Simulation summary

[r²SCAN+U+rVV10] β-Cu2V2O7 [C2/c]: highest magnetic moment on any atom = 0.72 μ_B, spontaneous magnetization = 0.00 T, lowest energy among non-FM spin configurations, referenced to FM = -7 meV per magnetic atom; vs experimental value: Cu2V2O7 (Fdd2): ordered moment 0.93 μB (for Cu, neutron diffraction)
[r²SCAN] gadolinium copper oxide Gd2CuO4 [I4/mmm, #139]: highest magnetic moment on any atom = 6.85 μ_B, spontaneous magnetization = 0.00 T, lowest energy among non-FM spin configurations, referenced to FM = -27 meV per magnetic atom
[r²SCAN+U] SrNi2(PO4)2 [P-1, #2]: highest magnetic moment on any atom = 1.71 μ_B, spontaneous magnetization = 0.00 T, lowest energy among non-FM spin configurations, referenced to FM = -3 meV per magnetic atom
[r²SCAN] GdSeI [Pmmn, #59]: highest magnetic moment on any atom = 6.99 μ_B, spontaneous magnetization = 0.00 T, lowest energy among non-FM spin configurations, referenced to FM = -4 meV per magnetic atom
[r²SCAN] titanium nitride Ti5N4 [I4/m, #87] (remark: the magnetic order is undecided): highest magnetic moment on any atom = 0.15 μ_B, spontaneous magnetization = 0.00 T, absolute value of the spin polarization at E_F = 0.00 %, lowest energy among non-FM spin configurations, referenced to FM = -2.8 meV per magnetic atom
[HSE06] Sr7Ag8Cr(AsO4)8 [P1, #1] (remark: the magnetic order is undecided): highest magnetic moment on any atom = 3.12 μ_B, spontaneous magnetization = 0.06 T
[r²SCAN+U] actinium cobalt oxide Ac3CoO6 [Cmc21, #36] (remark: the magnetic order is undecided): highest magnetic moment on any atom = 2.79 μ_B, spontaneous magnetization = 0.27 T, lowest energy among non-FM spin configurations, referenced to FM = 0.0 meV per magnetic atom
[r²SCAN] Ag8Zn3NiSc4F28 [P-1, #2] (remark: the magnetic order is undecided): highest magnetic moment on any atom = 1.72 μ_B, spontaneous magnetization = 0.04 T, lowest energy among non-FM spin configurations, referenced to FM = 0.0 meV per magnetic atom
[r²SCAN] Sc17RuMo3O36 [P1] (remark: the magnetic order is undecided): highest magnetic moment on any atom = 1.68 μ_B, spontaneous magnetization = 0.05 T, lowest energy among non-FM spin configurations, referenced to FM = 0.0 meV per magnetic atom
[r²SCAN] lutetium aluminum ruthenium oxide Lu17Al6RuO36 [P1, #1] (remark: the magnetic order is undecided): highest magnetic moment on any atom = 1.77 μ_B, spontaneous magnetization = 0.05 T, lowest energy among non-FM spin configurations, referenced to FM = 0.0 meV per magnetic atom
[r²SCAN] Ba2IrO4 [I4/mmm] (remark: the magnetic order is undecided): highest magnetic moment on any atom = 0.40 μ_B, spontaneous magnetization = 0.09 T, absolute value of the spin polarization at E_F = 33 %, lowest energy among non-FM spin configurations, referenced to FM = 0.0 meV per magnetic atom; vs experimental value: ordered moment 0.34 μB (for Ir, muon spin rotation)
[r²SCAN+rVV10] CrGe3S8F48 [C2/m] (remark: the magnetic order is undecided): highest magnetic moment on any atom = 1.60 μ_B, spontaneous magnetization = 0.03 T, lowest energy among non-FM spin configurations, referenced to FM = 0.0 meV per magnetic atom
[r²SCAN+rVV10] In24CrAs7Te24 [Cm, #8]: highest magnetic moment on any atom = 3.70 μ_B, spontaneous magnetization = 0.00 T, lowest energy among non-FM spin configurations, referenced to FM = -10 meV per magnetic atom
[r²SCAN] gadolinium nickel germanide GdNiGe [Pnma, #62]: highest magnetic moment on any atom = 7.07 μ_B, spontaneous magnetization = 0.00 T, absolute value of the spin polarization at E_F = 0.00 %, lowest energy among non-FM spin configurations, referenced to FM = -7 meV per magnetic atom
[HSE06] magnesium vanadium oxide Mg2VO3 [C2/m, #12]: highest magnetic moment on any atom = 2.19 μ_B, spontaneous magnetization = 0.00 T, lowest energy among non-FM spin configurations, referenced to FM = -212 meV per magnetic atom
[PBEsol] Sc-Ga compound Sc3Ga [P63/mmc, #194] (remark: the magnetic order is undecided): highest magnetic moment on any atom = 0.23 μ_B, spontaneous magnetization = 0.14 T, absolute value of the spin polarization at E_F = 27 %, lowest energy among non-FM spin configurations, referenced to FM = 3 meV per magnetic atom
[r²SCANh] orthorhombic LaFeO3: highest magnetic moment on any atom = 3.92 μ_B, spontaneous magnetization = 0.00 T, lowest energy among non-FM spin configurations, referenced to FM = -247 meV per magnetic atom; vs experimental value: ordered moment 4.4 μB (orthorhombic perovskite, for Fe, neutron diffraction), saturation magnetisation 0.00829 T (orthoferrite (perovskite), 298 K, weak net moment of canted antiferromagnet)
[r²SCAN] manganese cobalt phosphide MnCoP [Pnma, #62]: highest magnetic moment on any atom = 3.15 μ_B, absolute value of the spin polarization at E_F = 48 %, lowest energy among non-FM spin configurations, referenced to FM = 49 meV per magnetic atom
[HSE06] bismuth oxide Bi16O25 [I-42m, #121] (remark: the magnetic order is undecided): highest magnetic moment on any atom = 0.71 μ_B, spontaneous magnetization = 0.03 T
[r²SCAN] V-Pt compound VPt3 [Pm-3m, #221]: highest magnetic moment on any atom = 1.69 μ_B, spontaneous magnetization = 0.27 T, absolute value of the spin polarization at E_F = 62 %, lowest energy among non-FM spin configurations, referenced to FM = 41 meV per magnetic atom; vs experimental value: saturation moment per atom 0.025 μB (4.2 K, high-field magnetization to 150 kOe); VPt3 (phase not stated): ordered moment 1 μB (for V, 1.7 K, atomically ordered)
[HSE06] Ba3Fe3TaSi2O14 [P321, #150] (remark: the magnetic order is undecided): highest magnetic moment on any atom = 3.84 μ_B, spontaneous magnetization = 0.17 T, lowest energy among non-FM spin configurations, referenced to FM = -16 meV per magnetic atom
[r²SCAN] Ti-Al compound Ti6Al7 [R-3m, #166] (remark: the magnetic order is undecided): highest magnetic moment on any atom = 0.41 μ_B, spontaneous magnetization = 0.00 T, absolute value of the spin polarization at E_F = 0.00 %
[r²SCAN] ScTi2Co3 [P4/mmm]: highest magnetic moment on any atom = 1.34 μ_B, spontaneous magnetization = 0.28 T, absolute value of the spin polarization at E_F = 72 %, lowest energy among non-FM spin configurations, referenced to FM = 44 meV per magnetic atom
[r²SCAN] Hf-Mo-Mn compound HfMoMn [Imma, #74]: highest magnetic moment on any atom = 2.53 μ_B, spontaneous magnetization = 0.00 T, absolute value of the spin polarization at E_F = 0.00 %, lowest energy among non-FM spin configurations, referenced to FM = -64 meV per magnetic atom